NaAg2 (Fd-3m): calculated and measured properties

Lattice constant a. Calculations give 7.916 Å with r2SCAN, 8.018 Å with PBE and 7.848 Å with PBEsol. Measurements give 7.91 Å (MgCu2 type).

Volume. Calculations give 19.15 Å³/atom with LDA, 21.82 Å³/atom with SevenNet-l3i5 (machine-learned potential), 21.48 Å³/atom with PBE, 20.16 Å³/atom with PET-OMAD-S (machine-learned potential), 20.14 Å³/atom with PBEsol, 20.38 Å³/atom with vdW-DF-cx, 20.31 Å³/atom with revTPSS, 19.86 Å³/atom with revPBE+D3(BJ), 20.68 Å³/atom with r2SCAN, 22.01 Å³/atom with MACE-MPA-0 (machine-learned potential) and 21.72 Å³/atom with SevenNet-0 (machine-learned potential). Experiment gives 20.72 Å³/atom (diffraction).

Band gap. Calculations give 0.00 eV with revPBE, 0.00 eV with LDA (VWN), 0.00 eV with r2SCAN, 0.00 eV with WC, 0.00 eV with PBE, 0.00 eV with revPBE+D3(BJ), 0.00 eV with PBEsol, 0.00 eV with revTPSS, 0.00 eV with vdW-DF-cx, 0.00 eV with r2SCAN+D4 and 0.00 eV with LDA. Measurements give 0 eV (a metal, no gap).

Debye temperature. Calculations give 216.1 K with MACE-MPA-0 (machine-learned potential), 267.9 K with LDA, 252.8 K with PBEsol, 232.1 K with PET-OMAD-S (machine-learned potential) and 227 K with r2SCAN. Experiment gives 233 K (polycrystal, calorimetric, low-temperature heat capacity).